Calculated properties

1. ordered In0.5Sc0.5N in No. 123: WC volume 12.0 Å³ per atom
2. Nb8N5 in No. 65: PET-OMat-S (machine-learned potential) volume 13.0 Å³ per atom
3. ordered Sn0.5Ge0.5O2 in No. 31: PBEsol volume 10.8 Å³ per atom
4. NbMoN2 in No. 194, +1.5% equibiaxial strain in (0001): PET-OMAD-S (machine-learned potential) volume 10.4 Å³ per atom
5. YScO3 in No. 140: r2SCAN volume 12.4 Å³ per atom
6. Mn2Rh3Ga2As in No. 55: PBE volume 14.1 Å³ per atom
7. TiTaWCo9 in P3m1, +1.2% uniaxial strain along [0001]: PET-OMat-S (machine-learned potential) volume 11.8 Å³ per atom
8. ordered Ba0.5Sr0.5HfO3 in No. 123, +1.2% uniaxial strain parallel to [001]: PET-OMAD-S (machine-learned potential) volume 14.1 Å³ per atom
9. ordered HfS0.5Se1.5 in No. 164, -2% equibiaxial strain in (0001): CHGNet 0.3.0+D3(BJ) (machine-learned potential) volume 22.7 Å³ per atom
10. IrMo2Al in P4/mmm: PET-OMat-S (machine-learned potential) volume 15.1 Å³ per atom
11. MgZnO2 in P3m1, -1.5% uniaxial strain along [1-100]: rigid-ion Morse (force field) volume 11.8 Å³ per atom
12. MnTe in R-3m: PBEsol+U volume 25.1 Å³ per atom; vs observed: MnTe (P63/mmc): volume 25.70 Å³/atom (300 K, diffraction)
13. face-centered cubic Zr: PET-OMat-S (machine-learned potential) volume 23.2 Å³ per atom; vs observed: Zr (Im-3m): volume 23.72 Å³/atom (diffraction)
14. Se3Cl2 in No. 14: r2SCAN+D3(BJ) volume 26.2 Å³ per atom
15. ordered WGe0.25Si1.75 in No. 6, -0.8% equibiaxial strain in (001): MACE-MPA-0 (machine-learned potential) volume 13.6 Å³ per atom
16. ordered PtGe0.25Si0.75 in No. 6, -1.2% uniaxial strain parallel to [100]: PBEsol volume 15.2 Å³ per atom
17. ZrVC2 in No. 12, +1.6% uniaxial strain parallel to [100]: PET-OMat-S (machine-learned potential) volume 11.1 Å³ per atom
18. Ti3Mo3Co7 in No. 160: MACE-MPA-0 (machine-learned potential) volume 12.8 Å³ per atom
19. TaNbC2 in P-6m2, -1.2% biaxial strain in the (11-20) plane: PBE volume 11.4 Å³ per atom
20. PtPdGe2 in Pmc21, +3% uniaxial strain along [001]: PET-OMAD-S (machine-learned potential) volume 16.1 Å³ per atom
21. HgV2P4O14 in No. 2, -3% equibiaxial strain in (010): AM05 (remark: doubtful) volume 11.6 Å³ per atom; vs observed: unstrained HgV2P4O14 (P-1): volume 12.29 Å³/atom (diffraction)
22. In4PO4Cl in No. 12: SevenNet-l3i5 (machine-learned potential) volume 18.4 Å³ per atom
23. V2SiN2S2 in No. 187: r2SCAN+rVV10 volume 11.5 Å³ per atom
24. gamma-Si3N4 in Fd-3m: PW91 volume 8.5 Å³ per atom; vs observed: Si3N4 (P63/m): volume 10.40 Å³/atom (295 K, diffraction)
25. VPO3 in R3m: CHGNet 0.3.0 (machine-learned potential) (remark: not the ground state; doubtful: it relaxed to a cell whose proportions differ from the given one's by over 8%) volume 14.1 Å³ per atom
26. Rb2Li3VO4 in No. 72: PBE+U volume 14.6 Å³ per atom
27. perovskite-type RbNbO3 in No. 38: LDA volume 12.9 Å³ per atom; vs observed: volume 13.63 Å³/atom (300 K, diffraction)
28. ordered Ge0.75Si0.25 in No. 166, +1% equibiaxial strain in (0001): SevenNet-0 (machine-learned potential) volume 23.0 Å³ per atom
29. EuGa2Al2O7 in C2/c: PBE+U volume 14.1 Å³ per atom
30. Pb2HgSeTe2 in No. 164: PET-OMat-S (machine-learned potential) volume 31.5 Å³ per atom
31. NaCl-type LuN: r2SCAN volume 13.4 Å³ per atom; vs observed: volume 13.53 Å³/atom (diffraction)
32. Zr3N in No. 167, -2.25% equibiaxial strain in (0001): PET-OMAD-S (machine-learned potential) volume 17.0 Å³ per atom